Computed values

formula & symmetry & system & theory & remark & result & observed \\
\hline
In3Ga2P4As & I-4m2 & - & PET-OMAD-S+D3(BJ) (machine-learned potential) & - & shear modulus (Hill average) 32.58 GPa; Young's modulus (Hill average) 85.01 GPa; elastic constant C11 124.9 GPa; elastic constant C12 34.18 GPa; elastic constant C13 57.75 GPa; elastic constant C33 103.5 GPa & - \\
Sc$_{2}$O$_{3}$ (scandia) & No. 194 & on the lattice of Ga2O3 & MACE-MPA-0+D3(BJ) (machine-learned potential) & - & elastic constant C44 72.53 GPa; Poisson's ratio (Hill average) 0.402; longitudinal speed of sound in a polycrystal 9.431 km/s; transverse speed of sound in a polycrystal 3.813 km/s; elastic Debye temperature 588.8 K & unstrained Sc2O3 (Ia-3): Poisson's ratio 0.288 (polycrystal, 99.8% dense, ultrasonic pulse-echo), longitudinal speed of sound 8.803 km/s (polycrystal, 99.8% dense, ultrasonic pulse-echo), transverse speed of sound 4.801 km/s (polycrystal, 99.8% dense, ultrasonic pulse-echo) \\
Sr$_{4}$Hf$_{3}$O$_{10}$ & No. 139 & +0.5% biaxial strain in the (110) plane & r²SCAN & - & mean electron mass 0.51 m_e & - \\
Ag2ZnO4 & I41/a & - & MACE-MPA-0 (machine-learned potential) & - & volume 12.1 Å³/atom & - \\
AgCu$_{2}$Al$_{4}$ & No. 166 & at 6 GPa & GGA-PBEsol & - & volume 14.0 Å³/atom & - \\
wolframite-type nickel molybdate & - & -2% biaxial strain in the (001) plane & SevenNet-l3i5 (machine-learned potential) & - & energy relative to the unstrained cell 5.651 meV/atom; mean in-plane stress, positive in tension -4.164 GPa & - \\
Se$_{2}$S & No. 4 & -2.4% biaxial strain in the (001) plane & HSE06+D3 & - & theoretical smallest direct gap 2.492 eV; hole mass (harmonic mean over directions) 1.140 m_e; energy relative to the unstrained cell 1.564 meV/atom; mean in-plane stress, positive in tension -0.325 GPa & - \\
VBr$_{3}$ (vanadium(III) bromide) & No. 12 & on the lattice of VCl3 & r2SCAN+D3(BJ) & - & net moment 0.50 μB/atom & - \\
Nd$_{2}$Co$_{2}$Al & No. 71 & - & SOGGA & doubtful & spin polarisation near the Fermi level 76.56 %; largest spin moment on one atom 3.029 μB & - \\
inverse perovskite Sr$_{3}$GeO & No. 62 & at 6 GPa & MN12-SX & doubtful: the k-mesh, or the interpolation on it, may be too coarse & onset of strong absorption (10 per μm) 1.059 eV; reflectance at 589 nm 33.52 %; refractive index at 589 nm 3.436; extinction coefficient at 589 nm 0.998 & - \\
SrAg3Ga & I4mm & on the lattice of SrZn3Ga & GGA-PBEsol & - & theoretical band gap 0.00 eV & - \\
Mo2Ru3IrCo2 & Pmm2 & - & r²SCAN & - & density 12.61 g/cm³; mean distance to the nearest neighbour 2.609 Å; lattice constant a 3.761 Å; lattice constant b 3.774 Å; lattice constant c 7.472 Å; mean distance from the Mo site to its 12 nearest neighbours 2.657 Å & - \\
Ru$_{6}$Al$_{5}$Si & No. 65 & - & PET-MAD-S 1.6 (machine-learned potential) & - & energy of formation -0.74 eV/atom & - \\
Y$_{4}$PtNi$_{3}$ & No. 139 & - & GGA-PBEsol & - & volume 19.1 Å³/atom & - \\
Hf$_{2}$Ta$_{5}$ & No. 139 & - & GAM & - & volume 19.6 Å³/atom & - \\
ordered Hg$_{0.5}$Zn$_{0.5}$Se & No. 46 & - & r²SCAN & - & energy of formation -0.52 eV/atom & - \\
Al$_{4}$SiGeS$_{10}$ & No. 1 & - & r²SCAN & - & energy of formation -0.90 eV/atom & - \\
SiO$_{2}$ (silica) & No. 182 & -2.4% uniaxial strain along [11-20], other dimensions held & LDA & doubtful: the cells may differ in a second way, such as a distortion that only some of them made, so their differences needn't come from the stated change & hole mass (harmonic mean over directions) 1.921 m_e & - \\
chromium bismuth telluride (CrBiTe2) & R-3m, no. 166 & - & GGA-PBEsol & - & volume 28.2 Å³/atom & - \\
In$_{2}$AlTeSe$_{2}$ & No. 8 & -2% biaxial strain in the (001) plane & LDA & - & mean electron mass 0.14 m_e & - \\
Sr$_{2}$AuP & No. 160 & on the lattice of Ba2AuP & N12 & - & theoretical smallest direct gap 0.992 eV & - \\
CdAu$_{2}$Ga & No. 194 & - & SCAN & - & density of states within about 0.2 eV of the Fermi level 0.191 states/eV per atom & - \\
Co2Al3 & P-3m1 & - & LDA & - & energy of formation -0.52 eV/atom & - \\
Pt2TaS6 & C2/m & - & HSE & - & density of states within about 0.2 eV of the Fermi level 0.405 states/eV per atom & - \\